Computed values

TaSr3O5 [P21] by DFT-r2SCAN -> net magnetic moment 0.00 μB per atom
MnCo2Ge [Fm-3m] by DFT-r2SCAN -> net magnetic moment 1.25 μB per atom [experimental value: saturation moment per atom 1.278 μB (saturation magnetisation)]
cobalt phosphoselenide [P213] by DFT-r2SCAN -> net magnetic moment 0.00 μB per atom
NiBi3O6 [P63/mcm] by r2SCAN+U+rVV10 (remark: the magnetic order is undecided) -> net magnetic moment 0.25 μB per atom